CoB (P63/mmc), on the lattice of IrB / HSE12s / computed band-gap energy: 0.00 eV [lab value: unstrained CoB (Pnma): band gap = 0 eV (a metal, no gap)]
Cd₃HgZn₂Se₆ (Cm, monoclinic) / HSEsol / computed band-gap energy: 1.25 eV
Cd4Te3S (P-43m) / SCAN+rVV10 / computed band-gap energy: 0.86 eV
Ga₃AlSbAs₃ (Pm, monoclinic) / HSE06 hybrid DFT / computed band-gap energy: 0.92 eV
Na2AgAs (Cmcm) / DSH / computed band-gap energy: 1.38 eV
Y2Se3 (P21/m) / HISS / computed band-gap energy: 2.37 eV
InTi₂C (R3m, rhombohedral), using the MgTi₂C cell parameters / rMS-RPBEl / computed band-gap energy: 0.00 eV [lab value: unstrained InTi2C (P63/mmc): band gap = 0 eV (a metal, no gap)]
Mg₆GeO₈ (Fm-3m, cubic), (001) plane strained biaxially by -4.5% / TASK / computed band-gap energy: 6.80 eV
SrCdF₄ (Cmc2₁, orthorhombic) / DFT (PBEsol) / computed band-gap energy: 3.84 eV
Rh₅Cd (P4/mmm, tetragonal) / SOGGA / computed band-gap energy: 0.00 eV
Pb₂CaBiBr₂Cl (P4/mmm, tetragonal) / DFT (PBEsol) / computed band-gap energy: 0.00 eV
BeCdSe₂ (Cm, monoclinic), 1.5 GPa / HSE06 hybrid DFT / computed band-gap energy: 2.53 eV
Sr₂CdO₃ (I4/mmm, tetragonal) / HLE17 / computed band-gap energy: 2.32 eV
ZrTiTa2Mo6 (Amm2) / HSE06 hybrid DFT / computed band-gap energy: 0.00 eV
GaAl₂N₃ (Imm2, orthorhombic), (001) plane strained biaxially by -2% / DD-r²SCANH / computed band-gap energy: 5.12 eV [lab value: GaAl2N3 (alloy, P63mc): band gap = 4.87 eV (film, optical transmittance and reflectance)]
MnNiF₆ (R-3, rhombohedral) / HSE06 hybrid DFT / computed band-gap energy: 3.77 eV
CaCdO2 (R-3m) / HSE06 hybrid DFT / computed band-gap energy: 3.36 eV [lab value: Cd0.5Ca0.5O (alloy, Fm-3m): optical gap = 2.83 eV]
In₂Ga₂S₃Se (R3m, rhombohedral), (0001) plane strained biaxially by +1% / rev-vdW-DF2 / computed band-gap energy: 0.59 eV
NbSnPt₂Se₈ (P2/m, monoclinic) / HSE06 hybrid DFT / computed band-gap energy: 0.00 eV
CaGa₄ (I4/mmm, tetragonal), using the BaGa₄ cell parameters / HSE06 hybrid DFT / computed band-gap energy: 0.00 eV
N (C2/c, monoclinic), 4 GPa / HSE06+D3(BJ) / computed band-gap energy: 8.83 eV [lab value: N2 (Pa-3): optical gap = 8.5 eV (film, 6 K, VUV absorption)]
B₃AlAsSb₃ (P3m1, trigonal) / HSE06 hybrid DFT / computed band-gap energy: 0.00 eV
Ta2WNbC2 (Pm) / v2-sregTM / computed band-gap energy: 0.00 eV
zinc blende BN, strained +1.5% in shear between [110] and [001] / revM11 / computed band-gap energy: 11.32 eV [lab value: unstrained BN (zincblende, F-43m): band gap = 6.4 eV (300 K)]